In experiments on MnAlGe (P4/nmm), the ordered moment is 1.4 μB (powder, for Mn, neutron diffraction). Calculations on Cu2Sb-type MnAlGe (P4/nmm) with hybrid DFT (HSE06) yield an electronic density of states near the Fermi level (within about 0.4 eV) of 0.320 states/eV per atom, a spin polarization around the Fermi energy of -32.55 % and a largest single-site spin moment (m_max) of 3.329 μB.
With AM05, we obtain for Mg substituting for Zn in SrCa2Zn2 (P4/mbm) (1 in 12) (remark: doubtful: it includes the strain energy of another functional's geometry) an energy of substitution of 0.24 eV.
Calculations on zinc incorporated on the indium sublattice (Zn_{In}) in Pd4In3Al (R3, No. 146) (1 out of 12) with SG4 (remark: doubtful: it includes the strain energy of another functional's geometry) yield an energy of substitution of 0.35 eV.
Calculations on a free-standing 2D crystal of ZrS2I2 (P-1, No. 2) (1 monolayer) with r2SCAN+D3(BJ)-ATM yield an E_vac − E_VBM of 6.34 eV.
Calculations on RuIr2Co2 (P-3m1) with DFT (LDA) yield a net magnetic moment μ of 0.61 μB per atom.
With DFT (r2SCAN), we obtain for Nb2CSb (R-3m, No. 166) a unit-cell parameter a of 3.349 Å, a cell parameter along the c axis of 20.03 Å, a ρ of 8.182 g/cm^3, a ⟨d_NN⟩ of 2.402 Å and a minimum interatomic distance of 2.209 Å.
Calculations on antimony incorporated on the tin sublattice (Sb_{Sn}) (next to 1 Ge and 3 Sn) in Sn3Ge7Si2 (P3m1, No. 156) (1 out of 9) with DFT-PBEsol yield an electronic density of states near the Fermi level (within about 0.4 eV) of 0.226 states/eV per atom.
With MACE-MPA-0+D3(BJ) (machine-learned potential), we obtain for BiSbSe2Cl2 (Pm, No. 6) a Hill shear modulus of 6.32 GPa, a Young's modulus E in the Hill approximation of 16.69 GPa, an energy relative to the composition-weighted average of SbSeCl and BiSeCl in their P21/m forms of 3.067 meV atom⁻¹ and a Poisson's ratio (Voigt–Reuss–Hill average) of 0.321.